| crystal | space group | case | method | remark | result | expt. |
|---|---|---|---|---|---|---|
| ordered NI0.5Br0.5O3 | P1 | - | rev-vdW-DF2 | - | E_f -0.23 eV/atom | - |
| K10Na5Al5H26 | Imm2 | - | r2SCAN | - | crystallographic density Dx 1.67 g cm⁻³; energy relative to competing phases 25 meV atom⁻¹; cohesive energy per atom 2.31 eV/atom; total DOS at the Fermi energy 0.02 per eV per atom | - |
| Sr3Pt17Au5 | C2/m | - | PBEsol | - | V/N 18.2 Å3/atom | - |
| iron(III) niobate (FeNbO4) | Pnc2 | - | r²SCAN+rVV10 | - | E_f -2.43 eV/atom | - |
| K2LiMnF6 | I4/mmm | - | HSE06 | - | redshift of the HSE06 gap Eg upon FM alignment of the moments 0.19 eV; HSE06 electronic gap with all magnetic moments aligned parallel 3.46 eV | - |
| Fe2PdO4 | I41/amd | - | r²SCAN+U | - | V/N 11.5 Å3/atom | - |
| nickel indium sulfide (NiIn2S4) | P-3m1 | - | r²SCAN+rVV10 | - | crystallographic density Dx 4.44 g cm⁻³; energy relative to competing phases 59 meV atom⁻¹; cohesive energy per atom 3.85 eV/atom | NiIn2S4 (spinel, Fd-3m): density = 4.71 g/cm³ (298 K) |
| HgIO3 | C2/m | - | HSE06 | - | computed minimum direct energy gap 3.62 eV; crystallographic density Dx 6.58 g cm⁻³; energy relative to competing phases 73 meV atom⁻¹ | - |
| KF2 | R-3m | - | r²SCAN+rVV10 | - | largest site-resolved magnetic moment 0.48 μB; saturation magnetization 0.25 T; lowest energy among non-FM spin configurations, referenced to FM 0.0 meV per magnetic atom | - |
| 4H-barium ruthenate | - | - | r2SCAN | - | net magnetic moment μ 0.00 μB/atom | BaRuO3 (3C cubic perovskite, Pm-3m): saturation moment per atom = 0.16 μB |
| Tl2HgF8 | Cm | - | PBEsol | - | E_f -1.66 eV/atom | - |
| K2PbPdF6 | Fm-3m | - | r2SCAN | - | net magnetic moment μ 0.00 μB/atom | - |
| zinc-blende BP | F-43m | - | diffusion Monte Carlo on cohesion (with LDA's fixed nodes, against r²SCAN) | - | change in cohesive energy on going from DFT to diffusion QMC -0.08 eV/atom | - |
| NdAgSe2 | R-3m | - | HSE06 | 4f levels left out | computed minimum direct energy gap 2.69 eV | - |
| chlorine (Cl) | Cmce | spin polarisation off | r²SCAN+U | - | E_f -0.08 eV/atom | - |
| PbMgGe2O6 | C2/m | - | r²SCAN+rVV10 | - | bulk modulus K 115 GPa | - |